Calculated properties

1. C1 N4 Si2 (P2_1/m, monoclinic): PET-OMAD-S (machine-learned potential) elastic Debye temperature 986.0 K
2. o-HfO2 (Pca2_1, orthorhombic): PBE elastic Debye temperature 480.9 K; vs measured: HfO2 (P21/c): Debye temperature = 484 K (polycrystal, from elastic constants, from sonic-resonance elastic moduli)
3. Ag2CuSn (Pmm2): LDA elastic Debye temperature 247.9 K
4. Al5 As6 In2 P1 (Cm, monoclinic): PET-OMAD-S+D3(BJ) (machine-learned potential) elastic Debye temperature 320.7 K
5. alpha-cristobalite SiO2 (P4_12_12, tetragonal): Vashishta (force field) elastic Debye temperature 438.8 K; vs measured: Debye temperature = 475 K (α-cristobalite, calorimetric, low-temperature limit, approximate)
6. alpha-Ti (P63/mmc): PBE elastic Debye temperature 366.6 K; vs measured: Debye temperature = 420 K (compiled low-temperature limit)
7. Mg3 P2 (P-3m1, trigonal): r2SCAN+D3(BJ) elastic Debye temperature 472.5 K
8. SiSn (Pmm2): r2SCAN+D3(BJ)-ATM elastic Debye temperature 316.0 K
9. Cd1 S2 Zn1 (Pmc2_1, orthorhombic): PBE elastic Debye temperature 270.6 K
10. Hf1 N1 (P6_3/mmc, hexagonal): SevenNet-0 (machine-learned potential) elastic Debye temperature 414.1 K; vs measured: Hf1 N1 (B1, Fm-3m): Debye temperature = 421 K (calorimetric, computed per mole of metal atoms, not per mole of all atoms, low-temperature specific heat)
11. Ga1 N4 Sc3 (R-3m, rhombohedral): PBE elastic Debye temperature 713.4 K
12. IrCoAl2 (P4/mmm): LDA elastic Debye temperature 504.6 K
13. Cd3 S2 Se1 (Imm2, orthorhombic): revPBE+D3 elastic Debye temperature 175.1 K
14. fcc Cu: GFN1-xTB (tight binding) elastic Debye temperature 219.4 K; vs measured: Debye temperature = 330 K (single crystal, from elastic constants, from literature single-crystal elastic constants)
15. LaSc2AlN4 (P2/m): r2SCAN elastic Debye temperature 612.0 K
16. As1 In4 P3 (Cm, monoclinic): PET-OMat-S (machine-learned potential) elastic Debye temperature 273.9 K
17. Li2TaPO6 (R-3): PBE elastic Debye temperature 728.5 K
18. In2Ga4AlSb7 (Imm2): PET-OMat-S+D3(BJ) (machine-learned potential) elastic Debye temperature 230.4 K
19. gamma-Ni: AM05 elastic Debye temperature 532.9 K; vs measured: Debye temperature = 450 K (face-centered cubic, calorimetric, low-temperature specific heat)
20. Ag1 In1 O1 (P4/mmm, tetragonal): LDA elastic Debye temperature 130.2 K
21. SiGe9 (Imm2): SevenNet-l3i5 (machine-learned potential) elastic Debye temperature 287.3 K
22. Hf1 Mo1 N2 (P-6m2, hexagonal): PBE elastic Debye temperature 487.4 K
23. Be1 Hg1 S4 Zn2 (P3m1, trigonal): PBE elastic Debye temperature 300.0 K
24. SrCdO2 (R-3m): LDA (remark: doubtful) elastic Debye temperature 363.9 K
25. Al1 Ga1 P1 Sb1 (Pmm2, orthorhombic): PET-OMAD-S (machine-learned potential) elastic Debye temperature 322.3 K
26. Ge1 O4 Si1 (Cmmm, orthorhombic): PW91 elastic Debye temperature 887.2 K
27. CoMnSb (I-4m2): MACE-MPA-0 (machine-learned potential) (remark: not the ground state) elastic Debye temperature 357.8 K
28. Mg2SSe (R3m): PW91 elastic Debye temperature 294.5 K
29. chalcopyrite LiAlTe2: PBEsol elastic Debye temperature 188.8 K
30. As1 In3 P2 (Imm2, orthorhombic): GFN1-xTB (tight binding) elastic Debye temperature 230.0 K
31. As2 In3 P1 (Imm2, orthorhombic): PET-OMAD-S (machine-learned potential) elastic Debye temperature 248.8 K
32. In1 S1 Se1 Tl1 (R3m, rhombohedral): PBE elastic Debye temperature 196.4 K